LaPO4 (I-42m) / r2SCAN meta-GGA / cell volume per atom: 13.7 Å3/atom [experimental value: LaPO4 (P21/c): volume = 12.66 Å³/atom (diffraction)]
half-Heusler YbAuBi / r2SCAN meta-GGA / formation energy per atom: -0.81 eV per atom
monoclinic K2SnBr6 / r2SCAN+rVV10 / cell volume per atom: 32.0 Å3/atom
Ti6PdSb (Fm-3m) / r2SCAN meta-GGA / density of states at the Fermi energy: 0.873 per eV per atom
SrCaS2 (R-3m) / r2SCAN+rVV10 / cell volume per atom: 25.0 Å3/atom
chalcopyrite LiInSe2 / r2SCANh / calculated band gap: 2.69 eV [experimental value: LiInSe2 (orthorhombic, Pna21): band gap = 2.86 eV (direct)]
LiV4O4F (P21/m) / r2SCAN+rVV10 / calculated density: 5.16 g/cc / crystal binding energy relative to isolated atoms: 5.79 eV per atom
WOs4 (P21/m) / r2SCAN meta-GGA / calculated density: 21.82 g/cc / crystal binding energy relative to isolated atoms: 8.12 eV per atom / density of states at the Fermi energy: 0.72 per eV per atom
Be3MnO4 (P-43m) / r2SCAN+U / formation energy per atom: -2.56 eV per atom
Ca3BiO3Br3 (R3m) / HSEsol / calculated band gap: 5.03 eV
Hg3Ga6S11 (P1) / r2SCAN meta-GGA / net magnetization: 0.00 μB/atom
ZrOSe (P213) / HSE06 hybrid DFT / calculated band gap: 2.95 eV